crystal & symmetry & system & measured & theory & computed band-gap energy [eV] \\
\hline
dichromium boride & No. 70 & +3% strain applied along the [100] axis & unstrained Cr2B (Fddd): band gap 0 eV (a metal, no gap) & HSE06 & 0.00 \\
Ge2 Mn1 Ni1 Sr1 & No. 5 & - & - & HISS & 0.00 \\